First-principles data

When CsCl-type ScRh is calculated with DFT (r2SCAN), the calculated VBM–CBM gap is 0.00 eV. Measurements on ScRh (Pm-3m) find a band gap of 0 eV (CsCl type, a metal, no gap). When Cs2Li3TlO4 (cesium lithium thallium oxide) (Ibam, no. 72) is calculated with DFT (r2SCAN), the cell volume per atom is 16.5 Å³/atom. We ran VASP (PBE, initial state) on NC–Si–Si–NH2 dimers at +1% strain and found that its 2p core-level shift (CLS) of the right-hand silicon atom is 0.25 eV. When a (0 1 0)-oriented surface of Lu3SbS6 (C2/c, no. 15) is calculated with r2SCAN+rVV10, the E_surf is 0.28 J m⁻². We ran DFT (r2SCAN) on a (1 1 0)-oriented surface of Y-Au-Tl compound YAuTl (F-43m, no. 216) and found that its E_surf is 1.01 J m⁻². When Sc2RePt (Fm-3m) is calculated with r2SCAN+rVV10, the cell volume per atom is 16.9 Å³/atom. We ran r2SCAN+rVV10 on NbSnSb (niobium tin antimonide) (Fmmm, no. 69) and found that its magnetic moment per atom is 0.00 Bohr magnetons per atom. We ran r2SCAN+rVV10 on CsLaSe2 (cesium lanthanum selenide) (R-3m, no. 166) and found that its crystallographic density Dx is 4.99 g/cm^3, its formation energy ΔEcp relative to the most competing phases is -126 meV per atom and its cohesive energy of the solid is 4.70 eV per atom. When h-BN with C substitutions at B sites (0,-1), (0,0), (2,1) and N sites (0,-1), (0,1), (1,0) under an applied strain of (+1%, +1%) is calculated with our DFT code (HSE06), the electron–phonon coupling strength (Huang–Rhys factor S) is 3.31, the permanent dipole difference of the optical transition is 16.9 D and the triplet-state energy is 1.31 eV. When GaSe with 50% InSe, doped with 10^17.55 cm⁻³ Zn, grown at 650 °C with anion share 1 is calculated with VASP (PBEsol), the log₁₀ of the free-hole density nh in cm⁻³ is 17.30, the compensating charge density (log10 of the value in cm⁻³) is 16.84 and the dopant chemical potential relative to saturation is 0.0127 eV. We ran HSE06, with the vacuum from r2SCAN+rVV10 on the (100) surface of ZnAl2Se4 (I-4) and found that its HSE06 depth of the valence band maximum below the vacuum level is 7.36 eV and its hybrid-functional (HSE06) electron affinity at the most stable facet is 3.91 eV. When RuTeS (P213, no. 198) is calculated with r2SCAN+rVV10, the crystallographic density Dx is 7.88 g/cm^3, the formation energy ΔEcp relative to the most competing phases is 64 meV per atom and the cohesive energy of the solid is 4.60 eV per atom. When LaYF6 (lanthanum yttrium fluoride) (P-6, no. 174) is calculated with an estimate of Ce³⁺'s light (PBEsol ΔSCF and a learned potential's force constants), the estimated ΔE_Stokes(Ce³⁺) is 0.31 eV and the estimated PL linewidth of each Ce(III) doublet component at T = 300 K is 223 meV. When TlHgAsS3 (Cmce) is calculated with hybrid DFT (HSE06), the calculated VBM–CBM gap is 2.07 eV. We ran DFT (r2SCAN) on PrPt4B (praseodymium platinum boride) (P6/mmm, no. 191) (remark: 4f moments left out) and found that its magnetic moment per atom is 0.00 Bohr magnetons per atom. When a (1 1 0)-oriented surface of Th2RhC2 (thorium rhodium carbide) (I4/mmm, no. 139) is calculated with DFT (r2SCAN), the E_surf is 1.13 J m⁻². We ran DFT (PBE) on the Ir-Cu-Zn compound IrCu4Zn (Cmmm, no. 65) and found that its cell volume per atom is 12.7 Å³/atom. We ran HSE06 defect energies in mass-action equilibrium on CuScO2, doped with 10^19.5 cm⁻³ Mg, grown at 250 °C with anion share 1 and copper share 0.5 and 10^−0.5 bar of hydrogen, annealed at 250 °C (remark: hydrogen from H2 or its compound with the anion, whichever gives it the lower chemical potential) and found that its log₁₀ of the free-hole density nh in cm⁻³ is 18.50 and its dopant chemical potential relative to saturation is 0.569 eV. We ran hybrid DFT (HSE06) on Li2PtCl6 (lithium platinum chloride) (P-31m, no. 162) and found that its calculated minimum direct band gap is 3.51 eV. When a (0 0 1)-oriented surface of NdNiCuSi2 (neodymium nickel copper silicide) (I-4m2, no. 119) is calculated with RPBE, the Ead of N using RPBE is -0.83 eV. When Ca4SiN4 (P21/c, no. 14) is calculated with hybrid DFT (HSE06), the calculated minimum direct band gap is 2.46 eV. We ran DFT (r2SCAN) on CsRbZnO2 (cesium rubidium zinc oxide) (C2/m, no. 12) and found that its cell volume per atom is 25.1 Å³/atom. We ran DFT (r2SCAN) on Na2ThP2 (sodium thorium phosphide) (P-3m1, no. 164) (face: (0 0 1)) and found that its A({0001})/A_total from the Wulff construction is 51 %. When rhombohedral lanthanum aluminate is calculated with r2SCAN+rVV10, the cell volume per atom is 10.8 Å³/atom. In the lab, LaAlO3 (R-3c) shows a volume of 11.05 Å³/atom (diffraction). We ran DFT (r2SCAN) on the La-Co-Cu compound LaCoCu4 (Cmmm, no. 65) and found that its cell volume per atom is 15.3 Å³/atom. When AcI2 (P-3m1) is calculated with r2SCAN+rVV10, the crystallographic density Dx is 6.28 g/cm^3, the formation energy ΔEcp relative to the most competing phases is 109 meV per atom, the cohesive energy of the solid is 3.78 eV per atom and the N(EF) is 0.62 per eV per atom. We ran DFT (r2SCAN) on a (1 0 1)-oriented surface of Hf-Ga compound HfGa2 (I41/amd, no. 141) and found that its work function is 4.31 eV. When HfO2: monoclinic HfO2 with 2 O added, in charge state −2, structure 3f228e is calculated with DFT (r2SCAN), the energy relative to the starting structure is -0.34 eV. We ran the study of a defect (r2SCAN, against HSE06's band edges) on a N_O center in InRhV2O8 (indium rhodium vanadium oxide) (C2/m, no. 12) and found that its defect formation energy E_f (EF at midgap, most favorable chemical potentials) is 3.20 eV, its acceptor-related emission peak energy is 1.30 eV and its classical carrier capture barrier ΔEb is 1.12 eV. When TiMoRu2P2 (titanium molybdenum ruthenium phosphide) (P21/m, no. 11) is calculated with DFT (PBEsol), the magnetic moment per atom is 0.00 Bohr magnetons per atom. When a crystal of silicon grown at 1000 °C with aluminum impurities at a density of 10^19 cm⁻³ is calculated with HSE with exchange set by host (25% Si, 33% Ge) (remark: in holes, at the solubility limit), the base-10 logarithm of the doping limit per cm³ is 19.33. We ran DFT (r2SCAN) on the Zr-Ir-Au-Al compound ZrIr4AuAl2 (P4/mmm, no. 123) and found that its crystallographic density Dx is 15.50 g/cm^3, its cohesive energy of the solid is 6.42 eV per atom and its N(EF) is 0.297 per eV per atom.